When Mg$_2$NiMn$_3$O$_8$ (Cm, No. 8) is calculated with r²SCAN, the cell volume per atom is 10.3 Å^3/atom. We ran GGA-PBE on ZrCuSn (F-43m, No. 216) and found that its cell volume per atom is 20.2 Å^3/atom. When LiNiRhAs (P4/nmm, No. 129) is calculated with r²SCAN, the cell volume per atom is 12.0 Å^3/atom. We ran r²SCAN on Cu$_2$Mg$_3$Ni$_2$O$_8$ (C2/m, No. 12) and found that its cell volume per atom is 9.6 Å^3/atom. When LaFe$_2$O$_6$ (P-31m, No. 162) is calculated with r²SCAN, the cell volume per atom is 12.0 Å^3/atom. We ran r²SCAN on PbCu2SiS4 (I-42m) and found that its cell volume per atom is 20.1 Å^3/atom. We ran r²SCAN on Lu$_2$Hf$_5$Zr$_2$C (P-3m1, No. 164) and found that its cell volume per atom is 21.9 Å^3/atom. When NiCrO$_3$ (R3c, No. 161) is calculated with r²SCAN+rVV10, the cell volume per atom is 9.2 Å^3/atom. We ran r²SCAN on CmFe$_4$P$_{12}$ (Im-3, No. 204) and found that its cell volume per atom is 13.8 Å^3/atom. When Th$_3$Pd$_3$Sb$_4$ (I-43d, No. 220) is calculated with r²SCAN, the cell volume per atom is 24.4 Å^3/atom. When Nd$_3$Tm$_3$AuBi$_2$ (P-62m, No. 189) is calculated with r²SCAN, the cell volume per atom is 29.5 Å^3/atom. When cubic RbPbBr$_3$ (Pm-3m, No. 221) is calculated with r²SCAN+rVV10, the cell volume per atom is 40.5 Å^3/atom. We ran HSEsol on KCuWS$_4$ (I-4, No. 82) and found that its cell volume per atom is 24.5 Å^3/atom. We ran r²SCAN on Li$_2$Cu$_3$AlO$_6$ (C2/m, No. 12) and found that its cell volume per atom is 9.1 Å^3/atom. When FeAlO$_2$(OH)$_2$ (Fdd2, No. 43) is calculated with r²SCAN+rVV10, the cell volume per atom is 7.5 Å^3/atom. When Sc$_3$Nb$_2$N$_6$ (C2/m, No. 12) is calculated with r²SCAN, the cell volume per atom is 11.7 Å^3/atom. We ran GGA-PBE on CeAsTe (Pnma) and found that its cell volume per atom is 27.5 Å^3/atom. We ran r²SCAN on MnRhIr (P4mm, No. 99) and found that its cell volume per atom is 13.6 Å^3/atom. We ran r²SCAN+rVV10 on TlSbO$_4$ (I4$_1$md, No. 109) and found that its cell volume per atom is 12.9 Å^3/atom. We ran r²SCAN on Hf$_6$Hg$_2$Se (P-62m, No. 189) and found that its cell volume per atom is 20.8 Å^3/atom. When Pr3SbTe3 (R3c) is calculated with GGA-PBE, the cell volume per atom is 31.6 Å^3/atom. We ran r²SCAN+U on Mn4AsF5 (C2) and found that its cell volume per atom is 14.3 Å^3/atom. When gamma-LiAlO$_2$ is calculated with r²SCAN, the cell volume per atom is 10.4 Å^3/atom. Measurements on LiAlO2 (P41212) find a volume of 10.43 Å³/atom (345 K, diffraction). When Cs$_3$Tl$_2$Cl$_5$ (P4/mmm, No. 123) is calculated with r²SCAN+rVV10, the cell volume per atom is 31.2 Å^3/atom. We ran r²SCAN on Ca2Pd3Zn14 (R-3m) and found that its cell volume per atom is 16.0 Å^3/atom. We ran r²SCAN on LiPbGaF$_6$ (P-31c, No. 163) and found that its cell volume per atom is 13.5 Å^3/atom. When Tl$_4$SnTe$_3$ (I4/mcm, No. 140) is calculated with r²SCAN, the cell volume per atom is 32.8 Å^3/atom. As measured, it has a volume of 31.84 Å³/atom (diffraction). We ran r²SCAN+U+rVV10 on Tl$_3$VI$_6$ (R3, No. 146) and found that its cell volume per atom is 40.5 Å^3/atom. We ran r²SCAN on BaAu$_4$Ga$_4$ (P4/nbm, No. 125) and found that its cell volume per atom is 21.6 Å^3/atom. When CaNi3Cu2 (P6/mmm) is calculated with r²SCAN, the cell volume per atom is 13.8 Å^3/atom. We ran rev-vdW-DF2 on Ge$_2$As (R-3m, No. 166) and found that its cell volume per atom is 23.3 Å^3/atom. When Au3Mo3Se7I7 (R3) is calculated with r²SCAN, the cell volume per atom is 41.2 Å^3/atom.